| Compound | Space group | System | Functional | Remark | Result | measured |
|---|---|---|---|---|---|---|
| orthorhombic Pb4Hg2Cs | Cmmm, orthorhombic | - | r²SCAN+rVV10 | - | bulk modulus 27 GPa | - |
| triclinic NbSn8Al15O32 | P1, triclinic | - | DFT-r2SCAN | - | largest atomic moment 0.73 μB; magnetisation 0.03 T | - |
| L12 Ni3Fe | Pm-3m, cubic | - | DFT-r2SCAN | - | volume 10.8 Å³ per atom | volume 11.14 Å³/atom (diffraction) |
| orthorhombic CdLaCsTe3 | Cmcm, orthorhombic | - | DFT-HSE06 | - | calculated least direct gap 2.45 eV; calculated band gap with spin-orbit coupling 2.15 eV | - |
| rhombohedral Ga4CdAs4S | R3m, rhombohedral | - | the study of doping limits (r²SCAN, against HSE06's band edges) | - | n-type doping limit below the conduction-band bottom -0.18 eV; p-type doping limit above the valence-band top -0.23 eV; higher doping limit -0.18 eV | - |
| (10-10)-oriented hexagonal Ti3HgN2 surface | P63/mmc, hexagonal | - | the study of adsorption in HSE06+D4 (starting from r²SCAN's structures) | - | adsorption energy of H by HSE06+D4 -1.15 eV; adsorption energy of OH by HSE06+D4 -2.34 eV; adsorption energy of H less that of OH by HSE06+D4 1.19 eV | - |
| (100)-oriented monoclinic V8N surface | C2/m, monoclinic | - | DFT-r2SCAN | - | work function 4.64 eV | - |
| tetragonal HoKTe4 | P4/nbm, tetragonal | atoms: as cut | G0W0 from r²SCAN | 4f levels left out | calculated band gap by G0W0 0.95 eV | - |
| FeCo6Al5 | Cmmm | - | DFT-r2SCAN | - | mean energy of a set of vacancies 1.56 eV | - |
| (20-21)-oriented hexagonal Au5Sr surface | P6/mmm, hexagonal | - | DFT-r2SCAN | - | surface energy 0.82 J/m² | - |
| triclinic ZrBa4N4 | P-1, triclinic | - | r²SCAN+rVV10 | - | formation energy -1.08 eV per atom | - |
| orthorhombic GeAsSe | Pnna, orthorhombic | neutral Ge-site vacancy | r²SCAN+rVV10 | - | change of the net moment by a vacancy 0.00 μB | - |
| orthorhombic InZr4N2 | Cmcm, orthorhombic | - | DFT-r2SCAN | - | formation energy -1.23 eV per atom | - |
| (010)-oriented monoclinic TaMgLaCaO6 surface | Pc, monoclinic | - | DFT-r2SCAN | - | ionization potential 6.38 eV | - |
| hexagonal Pd2Ge | P-62m | - | DFT-r2SCAN | - | shear modulus 44 GPa; Young's modulus 122 GPa | - |
| tetragonal Rh2EuB2N | I4/mmm, tetragonal | neutral N-site vacancy | DFT-r2SCAN | - | change of the net moment by a vacancy 0.38 μB | - |
| orthorhombic BaCa2C2O6F2 | Cmcm, orthorhombic | - | r²SCAN+rVV10 | - | net magnetic moment 0.00 μB per atom | - |
| Bi2AsTe | R-3m | (01-15) surface | r²SCAN+rVV10 | perhaps lowered by a distortion | surface energy 0.38 J/m² | - |
| (112)-oriented orthorhombic AlSc3C4 surface | Immm, orthorhombic | - | DFT-PBEsol | - | surface energy 1.61 J/m² | - |
| monoclinic AgBO2 | Cc, monoclinic | N replacing O | the study of a defect (r²SCAN, along one configuration coordinate) | - | defect's Huang-Rhys factor 5.7; room-temperature width of the acceptor's emission band 0.503 eV | - |
| Y31WAg32 | Im-3m | - | DFT-r2SCAN | - | volume 23.5 Å³ per atom | - |
| tetragonal ZrCa3O5 | I4/mcm, tetragonal | - | r²SCAN+rVV10 | - | formation energy -3.14 eV per atom | - |
| (011)-oriented monoclinic PbSi7N10 surface | Pc, monoclinic | - | DFT-r2SCAN | may be polar | surface energy 2.20 J/m² | - |
| rhombohedral VCuO2 | R-3m, rhombohedral | - | DFT-r2SCAN | the magnetic order is undecided | largest atomic moment 1.44 μB; magnetisation 0.00 T | - |